When Hf3Sn (P63/mmc) is calculated with HSE06 (remark: without LO-TO splitting), the highest Γ-point phonon frequency is 161 cm^-1.
When GaLaPtZn2 (I4mm) is calculated with PBEsol (remark: without LO-TO splitting), the highest Γ-point phonon frequency is 220 cm^-1.
When AlMo2Ru (P4mm) is calculated with PBEsol (remark: without LO-TO splitting), the highest Γ-point phonon frequency is 337 cm^-1.
When Ge6S5Se (P-3m1) is calculated with HSE06 (remark: without LO-TO splitting), the highest Γ-point phonon frequency is 260 cm^-1.
When Ta3Ti2W (Cmmm) is calculated with r²SCAN (remark: without LO-TO splitting), the highest Γ-point phonon frequency is 231 cm^-1.
We ran PET-OMat-S (machine-learned potential) on CuMgTiZn (F-43m) (under 10 GPa) (remark: without LO-TO splitting) and found that its highest Γ-point phonon frequency is 321 cm^-1.
We ran PET-MAD-S 1.6 (machine-learned potential) on AlHNaSb (R3m) (remark: without LO-TO splitting) and found that its highest Γ-point phonon frequency is 1617 cm^-1.
When Be3HgTe4 (P-43m) (-3% biaxial strain in the (110) plane) is calculated with r²SCAN (remark: without LO-TO splitting), the highest Γ-point phonon frequency is 500 cm^-1.
When indium monoselenide (C2/m) (+1.5% equibiaxial strain in (100), other strain components zero) is calculated with PET-MAD-S 1.6+D3(BJ) (machine-learned potential) (remark: doubtful: it relaxed to a cell whose proportions differ from the given one's by over 8%; without LO-TO splitting), the highest Γ-point phonon frequency is 224 cm^-1. In the lab, unstrained InSe (gamma (layered), R3m) shows a highest zone-centre phonon of 227 cm⁻¹ (Raman).
When AgRh4Ti5 (P4/mmm) is calculated with r²SCAN (remark: without LO-TO splitting), the highest Γ-point phonon frequency is 298 cm^-1.
When AlGa6LaN8 (P-42m) is calculated with PET-OMAD-S (machine-learned potential) (remark: without LO-TO splitting), the highest Γ-point phonon frequency is 710 cm^-1.
We ran PBEsol on La2S2Se (Immm) (remark: without LO-TO splitting) and found that its highest Γ-point phonon frequency is 262 cm^-1.
We ran r²SCAN on CdHg4Mg2S7 (R3m) (remark: without LO-TO splitting) and found that its highest Γ-point phonon frequency is 381 cm^-1.
We ran rev-vdW-DF2 on AlSSi (R-3m) (under 1 GPa) (remark: without LO-TO splitting) and found that its highest Γ-point phonon frequency is 518 cm^-1.
When LaScO3 (P-6m2) (on the lattice of LaYO3) is calculated with r²SCAN (remark: without LO-TO splitting), the highest Γ-point phonon frequency is 568 cm^-1.
We ran MACE-MPA-0 (machine-learned potential) on C3HfTa2 (Immm) (remark: without LO-TO splitting) and found that its highest Γ-point phonon frequency is 659 cm^-1.
When ordered Ti0.5Zr0.5Cu (P4mm) is calculated with HSE06 (remark: without LO-TO splitting), the highest Γ-point phonon frequency is 276 cm^-1.
We ran PET-OMat-S (machine-learned potential) on AsNb3P3Ta (Pmm2) (remark: without LO-TO splitting) and found that its highest Γ-point phonon frequency is 378 cm^-1.
We ran MEAM (force field) on PdAl (P213) (-1% biaxial strain in the (001) plane) (remark: without LO-TO splitting) and found that its highest Γ-point phonon frequency is 323 cm^-1.
When CuNb2S5O (P1) (+1.5% uniaxial strain along [010]) is calculated with r²SCAN (remark: without LO-TO splitting), the highest Γ-point phonon frequency is 666 cm^-1.
We ran MACE-MPA-0 (machine-learned potential) on Al6Hf2Y (P6/mmm) (remark: without LO-TO splitting) and found that its highest Γ-point phonon frequency is 433 cm^-1.
We ran PBEsol on KRhO2 (Fd-3m) (remark: without LO-TO splitting) and found that its highest Γ-point phonon frequency is 558 cm^-1.
We ran PBEsol on GaInAsBi (P3m1) (remark: without LO-TO splitting) and found that its highest Γ-point phonon frequency is 238 cm^-1.
We ran r²SCAN on Au2NiO2Se2Sr2 (I4/mmm) (using the Sr2Ag2NiO2Se2 cell parameters) (remark: doubtful; without LO-TO splitting) and found that its highest Γ-point phonon frequency is 425 cm^-1.
When BiGaSb2S6 (R3m) is calculated with HSE06+D3(BJ) (remark: without LO-TO splitting), the highest Γ-point phonon frequency is 315 cm^-1.
We ran PET-MAD-S 1.6 (machine-learned potential) on Ta2TiCo9 (P-3m1) (+3% biaxial strain in the (0001) plane) (remark: without LO-TO splitting) and found that its highest Γ-point phonon frequency is 277 cm^-1.
We ran vdW-DF3-opt1 on AgZn5 (P4/mmm) (remark: without LO-TO splitting) and found that its highest Γ-point phonon frequency is 180 cm^-1.
When AlIrLiTa (F-43m) is calculated with PET-OMat-S (machine-learned potential) (remark: without LO-TO splitting), the highest Γ-point phonon frequency is 444 cm^-1.
We ran PBEsol on Al2MgTe4 (I422) (remark: without LO-TO splitting) and found that its highest Γ-point phonon frequency is 339 cm^-1.
When In2SSe2 (R-3m) is calculated with rVV10 (remark: without LO-TO splitting), the highest Γ-point phonon frequency is 202 cm^-1.
We ran bond-order (force field) on ordered Cd0.5Zn0.5Te (Pmm2) (+2% equibiaxial strain in (001), other strain components zero) (remark: without LO-TO splitting) and found that its highest Γ-point phonon frequency is 225 cm^-1.
When BaTiP2O8 (P-3m1) is calculated with PBEsol (remark: without LO-TO splitting), the highest Γ-point phonon frequency is 1175 cm^-1.